Compound, Space group, System, Method, Remark, Result, experiment
bismuth vanadate (BiVO4), P-4m2, -, LAK, -, density of states within about 0.2 eV of the Fermi level 0.245 states/eV per atom, -
CaPbH4, P-6m2, -, DFT-LDA, -, density of states within about 0.2 eV of the Fermi level 0.060 states/eV per atom, -
AuGaSSe, R3m, -, PBE+D4, -, density of states within about 0.2 eV of the Fermi level 0.182 states/eV per atom; mean Fermi velocity 3.374 10⁵ m/s, -
Co3Ag3Sn2, Pmm2, -, DFT (r2SCAN), -, density of states within about 0.2 eV of the Fermi level 0.501 states/eV per atom; spin polarisation near the Fermi level -44.21 %; largest spin moment on one atom 1.809 μB, -
LiCaGa, P-6m2, "(0001) biaxial strain, ε = -1.6%", DFT-LDA, doubtful, density of states within about 0.2 eV of the Fermi level 0.894 states/eV per atom, -
TiVMoSi6, P2, -, DFT (r2SCAN), -, density of states within about 0.2 eV of the Fermi level 0.360 states/eV per atom, -
NbMo2CN2, P3m1, -, optB88-vdW, -, density of states within about 0.2 eV of the Fermi level 0.333 states/eV per atom, -
alpha-tantalum hemicarbide, -, "(0001) biaxial strain, ε = -1%", DFT (PBEsol), -, "density of states within about 0.2 eV of the Fermi level 0.228 states/eV per atom; mean Fermi velocity 4.318 10⁵ m/s; energy relative to the unstrained cell 5.450 meV/atom; mean in-plane stress, positive in tension -6.018 GPa", -
InBAsSb, R3m, -, SCAN, -, density of states within about 0.2 eV of the Fermi level 0.342 states/eV per atom; mean Fermi velocity 9.409 10⁵ m/s, -
Ti2Ag, I4/mmm, at 1.5 GPa, RPBE, -, density of states within about 0.2 eV of the Fermi level 0.722 states/eV per atom; mean Fermi velocity 3.196 10⁵ m/s, -
Ba2PbSnO6, P4/mmm, -, DFT (PBEsol), doubtful, density of states within about 0.2 eV of the Fermi level 0.048 states/eV per atom, -
TaSnS2Se2, P-6m2, -, DFT (r2SCAN), -, density of states within about 0.2 eV of the Fermi level 0.382 states/eV per atom, -
Cd2ReC2, Imm2, -, DFT (PBEsol), -, density of states within about 0.2 eV of the Fermi level 0.393 states/eV per atom, -
CdZn9, Amm2, "(001) biaxial strain, ε = -1.5%", DFT (PBEsol), "doubtful: the k-mesh, or the interpolation on it, may be too coarse", density of states within about 0.2 eV of the Fermi level 0.221 states/eV per atom, -
Mn5FeSi2, Amm2, -, DFT (r2SCAN), -, density of states within about 0.2 eV of the Fermi level 0.659 states/eV per atom; spin polarisation near the Fermi level -34.78 %; largest spin moment on one atom 3.135 μB, -
PtPdSi2, Pmc21, "(001) biaxial strain, ε = -2%", RPBE, "doubtful: the k-mesh, or the interpolation on it, may be too coarse", density of states within about 0.2 eV of the Fermi level 0.256 states/eV per atom, -
Pt2Ni2GeSi3, Pm, "(001) biaxial strain, ε = +0.8%", DFT (PBE), -, density of states within about 0.2 eV of the Fermi level 0.305 states/eV per atom, -
ScTaIn2As2, F222, +2.25% biaxial strain in the (001) plane, DFT (PBEsol), -, "density of states within about 0.2 eV of the Fermi level 0.493 states/eV per atom; energy relative to the unstrained cell 11.29 meV/atom; mean in-plane stress, positive in tension 4.141 GPa", -
ZrTiPd2Si4, Pm, "+2% (100) biaxial strain, out-of-plane dimension fixed", DFT (PBEsol), -, "density of states within about 0.2 eV of the Fermi level 0.309 states/eV per atom; energy relative to the unstrained cell 10.84 meV/atom; mean in-plane stress, positive in tension 5.680 GPa", -
Ni2NCl, P-4m2, -, DFT (r2SCAN), -, density of states within about 0.2 eV of the Fermi level 0.361 states/eV per atom; mean Fermi velocity 1.361 10⁵ m/s, -
Re2HgGa, P4/mmm, -, DFT (PBEsol), -, density of states within about 0.2 eV of the Fermi level 0.902 states/eV per atom; mean Fermi velocity 4.726 10⁵ m/s, -
Cd3Zn5, Pmm2, at 12 GPa, AM05, -, density of states within about 0.2 eV of the Fermi level 0.224 states/eV per atom, -
Sc3NbN4, Pm-3m, on the lattice of HfSc3N4, DFT (PBE), -, density of states within about 0.2 eV of the Fermi level 0.212 states/eV per atom, -
Ba2AgAuP2, P-6m2, -, DFT (r2SCAN), doubtful, density of states within about 0.2 eV of the Fermi level 0.039 states/eV per atom, -
manganese(II) oxide (MnO), P42/mmc, -, DFT (PBE), not the ground state, density of states within about 0.2 eV of the Fermi level 0.494 states/eV per atom; mean Fermi velocity 2.789 10⁵ m/s; spin polarisation near the Fermi level -7.45 %; largest spin moment on one atom 2.768 μB, "MnO (rock-salt, Fm-3m): ordered moment = 4.7 μB (for Mn)"
platinum (Pt), -, -, DFT (PBE), -, density of states within about 0.2 eV of the Fermi level 1.890 states/eV per atom; mean Fermi velocity 4.130 10⁵ m/s; shear modulus (Hill average) 65.29 GPa; Young's modulus (Hill average) 180.3 GPa; elastic constant C11 316.4 GPa; elastic constant C12 219.4 GPa, "shear modulus = 64.1 GPa, Young's modulus = 173 GPa (fcc), C11 = 348.7 GPa (single crystal, 300 K, inelastic X-ray scattering), C12 = 245.8 GPa (single crystal, 300 K, inelastic X-ray scattering)"
NiCoAl2, P4/mmm, -, DFT (PBE), -, density of states within about 0.2 eV of the Fermi level 0.573 states/eV per atom; mean Fermi velocity 3.726 10⁵ m/s, -
AuInSe2, P3m1, -, DFT (PBE), -, density of states within about 0.2 eV of the Fermi level 0.194 states/eV per atom; mean Fermi velocity 3.213 10⁵ m/s, -
GaInNSb, P4/mmm, -, DFT (PBEsol), -, density of states within about 0.2 eV of the Fermi level 0.575 states/eV per atom; mean Fermi velocity 6.600 10⁵ m/s, -
L10 NiFe, P4/mmm, "(001) biaxial strain, ε = +1.2%", DFT (PBEsol), -, "density of states within about 0.2 eV of the Fermi level 0.641 states/eV per atom; mean Fermi velocity 4.576 10⁵ m/s; spin polarisation near the Fermi level -39.31 %; largest spin moment on one atom 2.569 μB; energy relative to the unstrained cell 2.590 meV/atom; mean in-plane stress, positive in tension 3.309 GPa", "unstrained NiFe (alloy, Fm-3m): ordered moment = 2.6 μB (for Fe, neutron diffuse scattering)"
Ti4WC2N3, R3m, -, DFT-LDA, -, density of states within about 0.2 eV of the Fermi level 0.420 states/eV per atom, -
InAs2AlN4, P3m1, -, PBEsol+SOC, -, density of states within about 0.2 eV of the Fermi level 0.118 states/eV per atom, -